First-principles data

rhombohedral NiCoW2Nb4 [R-3m, rhombohedral], +2% biaxial strain parallel to (0001) | MACE-MPA-0 (machine-learned potential) | atomic volume 16.2 A^3/atom
monoclinic In2CuNaSe4 [C2, monoclinic] | SevenNet-0+D3(BJ) (machine-learned potential) | atomic volume 27.1 A^3/atom
C4Cl3CoO4Pb [R3] | LDA | atomic volume 18.2 A^3/atom
rhombohedral HgCd7S7Se [R3m, rhombohedral], +2% axial strain in the [0001] direction | r2SCAN | atomic volume 26.1 A^3/atom
monoclinic AlTl2F6 [C2/m, monoclinic] | r2SCAN | atomic volume 14.9 A^3/atom
orthorhombic Pd2Ni3Co3 [Pmmm, orthorhombic] | PET-OMat-S (machine-learned potential) | atomic volume 12.1 A^3/atom
tetragonal PtMn3 [P-4m2, tetragonal], +1.5% biaxial strain parallel to (100) | MACE-MPA-0 (machine-learned potential) (remark: doubtful) | atomic volume 13.6 A^3/atom [lab value: unstrained PtMn3 (Pm-3m): volume 14.08 Å³/atom (diffraction)]
Mg4HgS2Te3 [Cm] | r2SCAN | atomic volume 29.3 A^3/atom